- Sr<sub>2</sub>HfGeO<sub>6</sub> [Fm-3m]: r2SCAN+rVV10 bulk modulus 193 GPa
- eta2-AlCu [C2/m]: EAM (force field) volume 13.4 Å³/atom [measured: volume = 14.03 Å³/atom (diffraction)]
- Hf<sub>6</sub>ZrTaN<sub>8</sub> [Fmm2], +3% biaxial strain in (100), no Poisson relaxation: GGA-PBEsol (remark: doubtful) energy relative to the unstrained cell 41.56 meV/atom
- zirconium nitride [P6<sub>3</sub>/mmc], +2.25% shear, axes [11-20] and [0001]: GGA-PBE mean distance to the nearest neighbour 2.273 Å, shortest distance from N to its first shell of neighbours 2.273 Å, longest distance from N to its first shell of neighbours 2.315 Å
- Sn5S8Se2 [P-3m1]: PBE+D3(BJ) hole mass (harmonic mean over directions) 0.454 m_e
- Ge<sub>2</sub>Si<sub>3</sub> [C2/m], under biaxial strain of +2% in the (001) plane: r2SCAN meta-GGA volume 21.7 Å³/atom
- Ba<sub>2</sub>SnGeF<sub>12</sub> [C2/m]: PET-MAD-S 1.6 (machine-learned potential) formation energy -3.39 eV/atom
- gallium telluride, freestanding sheet: PBE+D3(BJ) ionization potential 5.33 eV